## SnGe in P6$_{3}$mc, no. 186
r2SCAN results
volume per atom: 28.7 Å^3/atom

## SnHf2O6 in C222
PBEsol results
volume per atom: 24.1 Å^3/atom

## Sn$_{2}$SeTe in R$\bar{3}$m, no. 166
PBEsol results
volume per atom: 28.6 Å^3/atom

## Gd$_{2}$O$_{2}$Se (gadolinium oxyselenide) in P$\bar{3}$m1, no. 164
PBE results
volume per atom: 18.3 Å^3/atom
measured: volume 17.81 Å³/atom (diffraction)

## ThCr2Si2-type SrCo$_{2}$P$_{2}$ in I4/mmm, no. 139
SevenNet-0 (machine-learned potential) results
volume per atom: 16.7 Å^3/atom
measured: volume 16.71 Å³/atom (diffraction)

## AlNbO$_{4}$ (aluminum orthoniobate) in Pbcn, no. 60
r2SCAN+rVV10 results
volume per atom: 10.0 Å^3/atom

## BiNbO$_{4}$ (bismuth orthoniobate) in Pmn2$_{1}$, no. 31
PBEsol results
volume per atom: 13.9 Å^3/atom
measured: BiNbO4 (P-1): volume 13.55 Å³/atom (diffraction)

## Lu$_{2}$ScAlO$_{6}$ in R3, no. 146
MACE-MPA-0 (machine-learned potential) results
volume per atom: 11.9 Å^3/atom

## wurtzite zinc monoselenide
CHGNet 0.3.0 (machine-learned potential) results
volume per atom: 23.7 Å^3/atom
measured: volume 22.39 Å³/atom (diffraction)

## SnGe$_{2}$O$_{6}$ in C2, no. 5
PBE results
volume per atom: 15.4 Å^3/atom

## Cd$_{2}$MgZnS$_{2}$Se$_{2}$ in Fmm2, no. 42
PBE+U results
volume per atom: 25.5 Å^3/atom

## rhombohedral diantimony triselenide
r2SCAN+D4 results
volume per atom: 27.2 Å^3/atom
measured: Sb2Se3 (Pnma): volume 26.92 Å³/atom (diffraction)

## Pt$_{2}$GeSi in Pmc2$_{1}$, no. 26
PET-OMat-S (machine-learned potential) results
volume per atom: 16.1 Å^3/atom

## alpha-PbF2 in Pnma
MACE-MPA-0 (machine-learned potential) results
volume per atom: 16.9 Å^3/atom
measured: volume 15.91 Å³/atom (diffraction)

## GaScAl$_{2}$O$_{6}$ in R3, no. 146
PBEsol results
volume per atom: 9.6 Å^3/atom

## NiAgCu2 in I-4m2
r2SCAN results
volume per atom: 12.6 Å^3/atom

## GeScBiSe$_{2}$Te$_{2}$ in Pmm2, no. 25
MACE-MPA-0 (machine-learned potential) results
volume per atom: 29.7 Å^3/atom

## SnSi$_{2}$GeO$_{8}$ in P$\bar{1}$, no. 2
rigid-ion Morse (force field) results
volume per atom: 9.5 Å^3/atom

## Al$_{2}$GaAs$_{3}$ in Imm2, no. 44
GFN1-xTB (tight binding) results
volume per atom: 22.4 Å^3/atom

## BiSb3Se3Te3 in Cm
LDA results
volume per atom: 28.8 Å^3/atom

## WCo$_{3}$ in Pmmm, no. 47
PBEsol results
volume per atom: 11.5 Å^3/atom
measured: WCo3 (P63/mmc): volume 11.69 Å³/atom (diffraction)

## ZnHgTe$_{2}$ in Cm, no. 8
PBEsol results
volume per atom: 30.9 Å^3/atom

## β-dimagnesium silicide
MACE-MPA-0 (machine-learned potential) results
volume per atom: 21.3 Å^3/atom
measured: volume 21.34 Å³/atom (diffraction)

## TaNbRu2 in P4/mmm
PBE results
volume per atom: 16.1 Å^3/atom

## IrPtGeSi in P2$_{1}$/m, no. 11
CHGNet 0.3.0 (machine-learned potential) results
volume per atom: 15.9 Å^3/atom

## B$_{4}$PN$_{3}$ in Pm$\bar{3}$m, no. 221
MACE-MPA-0 (machine-learned potential) results
volume per atom: 7.3 Å^3/atom

## AgCdAsS$_{3}$ in Cc, no. 9
optB88-vdW results
volume per atom: 22.6 Å^3/atom

## CaLa5 in C2/m
PBEsol results
volume per atom: 35.2 Å^3/atom

## Bi$_{2}$S$_{3}$ (bismuth sulphide) in R$\bar{3}$m, no. 166
PET-OMat-S+D3(BJ) (machine-learned potential) results
volume per atom: 25.5 Å^3/atom
measured: Bi2S3 (Pnma): volume 24.91 Å³/atom (diffraction)

## AlInN$_{2}$ in P$\bar{4}$m2, no. 115
PBE results
volume per atom: 13.1 Å^3/atom

## Ga$_{4}$P$_{3}$N in P$\bar{4}$3m, no. 215
PBE results
volume per atom: 18.3 Å^3/atom

## SrIn$_{2}$Al$_{2}$ in Imm2, no. 44
PBE results
volume per atom: 25.9 Å^3/atom